formula  space group  case  functional  remark  result  lab value
TiNi12Sb3  P4/mmm  Au substituting for Ni (site 2 of 5), 8.33% Au  r²SCAN+rVV10  -  N(E) within ~0.4 eV of E$_{F}$ 0.720 states/eV per atom  -
Ga3Al2P2Sb3  R3m  -  DFT (LDA)  -  N(E) within ~0.2 eV of E$_{F}$ 0.032 states/eV per atom  -
Ba$_{2}$Cu$_{2}$HfS$_{5}$  C2/m, monoclinic  -  HISS  -  computed electronic band gap 1.40 eV  -
AlInZr$_{2}$  Pmmm, orthorhombic  -  SG4  -  K$_{0}$ 107 GPa  -
Mg$_{3}$Rh$_{2}$Zn$_{4}$(1 0 0)  C2/m, monoclinic  4.2-Å-thick slab  r²SCAN+SOC  -  work function Φ 4.03 eV  -
Nb2RuTe4  C2/m  (110) surface, 10.6 Å film  r²SCAN+SOC  -  N(E) within ~0.2 eV of E$_{F}$ 0.301 states/eV per atom  -
skutterudite IrP3  Im-3  Pb substituting for P, 1 in 24  PET-OMat-S (machine-learned potential)  -  substitution energy E$_{sub}$ 3.14 eV  -
2H-ScCuO2  P63/mmc  Ce substituting for Sc, 1 in 8  MACE-MPA-0 (machine-learned potential)  -  substitution energy E$_{sub}$ 0.64 eV  -
FePd$_{2}$SSe  Ima2, orthorhombic  -  DFT-HSE06  -  computed electronic band gap 0.00 eV  -
Al$_{4}$CoNi$_{3}$  Pmmm, orthorhombic  -  TM  doubtful: the cells may be in different spin or electronic states, so their differences needn't come from the stated change  N(E) within ~0.4 eV of E$_{F}$ 0.506 states/eV per atom  -
ilmenite-type CuVO3  R-3  Y substituting for V, 1 in 8  DFT-r2SCAN  -  a-axis length 5.032 Å; c lattice constant 13.90 Å; average bond length at the dopant site (3 nearest neighbors) 2.134 Å; relative change in volume per atom 3.064 %  -
MgMoRh$_{2}$  P4/mmm, tetragonal  In$_{\mathrm{Mg}}$ defect, 1 in every 8 substituted  DFT-r2SCAN  -  a-axis length 2.861 Å; c lattice constant 7.227 Å; average bond length at the dopant site (12 nearest neighbors) 2.792 Å; relative change in volume per atom 0.789 %  -
RuSSb  P2$_{1}$, monoclinic  -  AK13  -  effective mass of electrons 1.75 mₑ  -
KTO (KTaO$_{3}$)  Pm$\bar{3}$m, cubic  S$_{\mathrm{O}}$ defect, 1 in every 24 substituted  PBE0  -  computed largest energy gap near the Fermi level 3.739 eV; computed energy gap between occupied and unoccupied states 3.739 eV  undoped KTaO3 (Pm-3m): band gap = 3.6 eV (powder, diffuse reflectance absorption spectroscopy)
Se$_{3}$TeV$_{6}$  Amm2, orthorhombic  -  r²SCAN+D3(BJ)  -  mean Se–neighbor distance (5 nearest neighbors) 2.536 Å  -
Li$_{2}$SSeSiTe$_{2}$Zn  P1, triclinic  -  WC  doubtful  directionally averaged hole effective mass (harmonic mean) 0.811 mₑ  -